Simulation summary

ordered Hf0.25Zr0.75O2 (No. 115); AM05; average volume per atom: 11 A^3/atom
rock-salt vanadium carbide; DFT (PBEsol); lattice parameter a: 4.129 Å; crystal density: 5.939 g/cc; mean NN distance: 2.065 Å; shortest C nearest-neighbour distance: 2.065 Å; maximum first-shell C–neighbour separation r_max: 2.065 Å [experiment: a = 4.166 Å (B1 (NaCl)), density = 5.8 g/cm³]
SnGeO4 (P21/c), -0.8% biaxial strain in the (001) plane; DFT (PBEsol); lattice parameter a: 4.869 Å; unit cell dimension b: 4.871 Å; c-axis lattice parameter: 4.961 Å; crystal density: 7.220 g/cc; mean NN distance: 1.915 Å; shortest Ge nearest-neighbour distance: 1.852 Å
MnPS3 (C2/m); DFT (PBE) (remark: not the ground state); highest spin magnetic moment among all atomic sites: 4.615 μB [experiment: ordered moment = 4.43 μB (for Mn, by neutron diffraction)]